According to Boltzmann equation in PET-MAD, on a structure that the potential relaxed and DFT didn't, LaOF (space group P4/nmm) (temperature: 300) has an isotropic average of the lattice thermal conductivity κl at 300 K from MLP-based BTE calculations of 7.56 W/m·K, a lattice thermal conductivity along the most conductive direction at 300 K from the Boltzmann transport equation with a machine-learned potential of 8.83 W/m·K, a lowest directional lattice thermal conductivity at 300 K from the Boltzmann transport equation with a machine-learning interatomic potential of 5.03 W/m·K, a max-to-min anisotropy ratio of the phonon thermal conductivity at 300 K from BTE calculations with a machine-learned force field of 1.76, an isotropic average of κl at 300 K in the absence of isotopic disorder (MLFF-based Boltzmann transport calculation) of 7.56 W/m·K and a mean relative phonon linewidth at 300 K (BTE, machine-learning potential) of 2.3 %.
At the hybrid DFT (HSE06) level, magnesium orthotellurate (space group R3) shows a computed minimum direct band gap of 5.15 eV and a computed fundamental gap including spin–orbit effects of 5.04 eV.
At the PBEsol, on the structure from r2SCAN+rVV10, of the electrons alone level, LiSbTe2 (space group R-3m) shows an index of refraction (GGA-PBEsol) of 4.446 and an optical birefringence from the PBEsol functional of 1.029.
At the hybrid DFT (HSE06) level, HgI2-type zinc dichloride shows a computed Eg of 5.31 eV.
According to r2SCAN+rVV10, from the Fermi surface, KMo6S6 (space group P-6) has a direction-averaged plasma frequency of 1.86 eV.
At the DFT (r2SCAN) level, beta-brass (CuZn) (space group Pm-3m) shows an electrical resistivity due to phonon scattering at 300 K in the direction of highest conductivity, calculated with r²SCAN of 3.93 μΩ·cm, a resistivity ratio of the least conductive to the most conductive direction at the r2SCAN level of 1, a phonon contribution to the resistivity at 77 K (Ziman formula, r2SCAN meta-GGA) of 0.73 μΩ·cm, a temperature coefficient of resistivity (TCR) due to electron-phonon scattering at 300 K, calculated with r2SCAN of 0.352 % per K, an electron transport lifetime τtr at 300 K (Drude model, r2SCAN) of 12.8 fs and a r2SCAN plasma frequency of 9.87 eV.
According to DFT (r2SCAN), cesium tribromide (space group Pnma) has a magnetization M of 0.00 μB per atom.
According to rev-vdW-DF2, yttrium oxide sulfide (space group P63/mmc) has a V/N of 16.4 Å^3/atom.
According to DFT (r2SCAN), antimony(III) oxychloride (space group P21/c) has a r2SCAN electronic dielectric constant of 4.34.
According to optB86b-vdW, 2H-tantalum(IV) sulfide has an E_f of -1.13 eV per atom. In experiments on it, the formation enthalpy is -354 kJ/mol (powder, Kubaschewski's thermochemical tables).
At the r2SCAN, from the optical spectrum level, SrY3Bi4 (space group Pm-3m) shows an ωp,intra of 2.78 eV.
According to DFT (r2SCAN), KYGe4 (space group P-3m1) has a formation energy with respect to competing phases of 12 meV atom⁻¹ and a Fermi-level density of states of 0.11 per eV per atom.
At the hybrid DFT (HSE06) level, Cu6Hg3As4S12 (space group R3) shows a computed minimum direct band gap of 1.29 eV, a crystallographic density Dx of 5.33 g cm⁻³ and a formation energy with respect to competing phases of -7 meV atom⁻¹. Measurements on it find a density of 5.5 g/cm³ (aktashite).
According to DFT (r2SCAN), RbSbCl2F2 (space group P21/m) has a crystallographic density Dx of 3.41 g cm⁻³ and an energy of cohesion of 3.37 eV per atom.
According to r2SCAN+rVV10, YSeBr (space group Pmmn) has a magnetization M of 0.00 μB per atom.
According to time-dependent r2SCAN, HfRu3B (space group Pm-3m) has a main EELS peak energy (TDDFT) of 24.1 eV.
At the hybrid DFT (HSE06) level, CuHg2AlTe4 (space group I-42m) shows a computed minimum direct band gap of 0.96 eV and a crystallographic density Dx of 6.66 g cm⁻³.
According to DFT (PBEsol), tricesium phosphate (space group Imm2) has a magnetization M of 0.00 μB per atom.
According to a learned potential, on a structure that the potential relaxed and DFT didn't, Nb3P2Se5 (space group I-43m) has a volume after relaxation with a machine-learning interatomic potential instead of DFT of 17.96 Å^3/atom, a ΔEf with both energy and relaxation from an ML potential instead of DFT of -0.818 eV per atom and a machine-learned force field energy above the hull of competing phases (MLFF-optimised geometry, not optimised by DFT) of 32 meV atom⁻¹.
According to DFT (r2SCAN), Nd6Ti8O25 (space group Cmc21) (remark: 4f moments left out) has a magnetization M of 0.00 μB per atom.
According to DFT (r2SCAN), titanium(IV) oxysulfate (space group Cmcm) (element: O) has a mean O 1s core-level shift due to screening of 2.30 eV.
At the DFT (r2SCAN) level, Ba2ThMn2As4 (space group R-3m) shows a highest hole effective mass in any crystal direction of 17.45 m₀, a splitting between the top two valence bands at the VBM of 0.00 eV, a smallest splitting between the lowest and next conduction bands near the conduction band minimum of 0.43 eV and a minimum splitting between the top two valence bands near the VBM of 0.00 eV.
At the phonons alone in r2SCAN, at 300 K level, RbBaNiH6 (space group F-43m) shows a r2SCAN electron mean free path at 300 K of 13.2 nm.
According to DFT (r2SCAN), NaTl2ScBr6 (space group Fm-3m) has a conduction-band effective mass of 3.08 m₀.